Calculated properties

Q: What does r²SCAN give for B2 ScPt [Pm-3m]?
A: The formation energy is -1.32 eV/atom.
As measured, it has a formation enthalpy of -209.6 kJ/mol.